First-principles data

With HSE06, we obtain for orthorhombic AuAlTe2 (Pna21) a calculated direct gap E_g^dir of 1.32 eV, a theoretical density of 6.63 g cm⁻³ and a decomposition energy (negative if stable) of 31 meV atom⁻¹.
With HSE06, we obtain for monoclinic Cu2B2TeSe3 (P21) a calculated direct gap E_g^dir of 2.65 eV, a calculated band gap including spin-orbit coupling of 2.27 eV, a theoretical density of 5.85 g cm⁻³ and a decomposition energy (negative if stable) of 69 meV atom⁻¹.
Calculations on tetragonal NaBH4 (P42/nmc) with HSE06 yield a calculated direct gap E_g^dir of 7.64 eV.
With HSE06+D3, we obtain for orthorhombic BaAg2Se2 (Pnma) a calculated direct gap E_g^dir of 1.19 eV, a calculated band gap including spin-orbit coupling of 1.15 eV, a theoretical density of 6.92 g cm⁻³ and a decomposition energy (negative if stable) of -22 meV atom⁻¹.
With PBEsol, we obtain for orthorhombic MgAl2S4 (Imma) a calculated direct gap E_g^dir of 1.52 eV. Experimentally, MgAl2S4 (Pnma) has a band gap of 4.33 eV (single crystal, 13 K, optical absorption).
With HSE06, we obtain for monoclinic Ba2Sr2Ga5AlO12Te (C2) a calculated direct gap E_g^dir of 3.01 eV and a calculated band gap including spin-orbit coupling of 2.85 eV.
With r2SCANh, we obtain for trigonal Li2CaTe2 (P-3m1) a calculated direct gap E_g^dir of 4.28 eV and a theoretical density of 3.84 g cm⁻³.
With r2SCAN+U, we obtain for orthorhombic Ta2V4O9 (Pbcn) a calculated direct gap E_g^dir of 1.76 eV and a calculated band gap including spin-orbit coupling of 1.65 eV.
With HSE06, we obtain for monoclinic TiNbVO6 (Pc) a calculated direct gap E_g^dir of 2.28 eV.
Calculations on chalcopyrite CuAlTe2 with HSE06+D3 yield a calculated direct gap E_g^dir of 2.26 eV, a calculated band gap including spin-orbit coupling of 2.05 eV, a theoretical density of 5.46 g cm⁻³ and a decomposition energy (negative if stable) of -46 meV atom⁻¹. When it is measured, the band gap is 2.06 eV (chalcopyrite, 300 K), the band gap is 2.06 eV (approximate) and the density is 5.5 g/cm³ (chalcopyrite).
With HSE06, we obtain for monoclinic BaSrErTaO6 (Cm) (remark: 4f levels left out) a calculated direct gap E_g^dir of 5.37 eV and a calculated band gap including spin-orbit coupling of 5.21 eV.
Calculations on trigonal KPrSnTeSe2 (P3m1) with HSE06 (remark: 4f levels left out) yield a calculated direct gap E_g^dir of 2.14 eV and a calculated band gap including spin-orbit coupling of 1.52 eV.
Calculations on tetragonal AlTaO4 (I41md) with HSE06 yield a calculated direct gap E_g^dir of 4.35 eV, a calculated band gap including spin-orbit coupling of 4.34 eV, a theoretical density of 7.32 g cm⁻³ and a decomposition energy (negative if stable) of 52 meV atom⁻¹. Experiment gives AlTaO4 (alumotantite, Pbcn) a density of 7.47 g/cm³.
With HSE06, we obtain for cubic K2LiAlH6 a calculated direct gap E_g^dir of 4.10 eV.
With HSE06, we obtain for Zn2InSbO6 (R3) a calculated direct gap E_g^dir of 3.17 eV and a theoretical density of 6.75 g cm⁻³.
Calculations on KCu2VTe4 (Ama2) with HSE06 yield a calculated direct gap E_g^dir of 1.11 eV.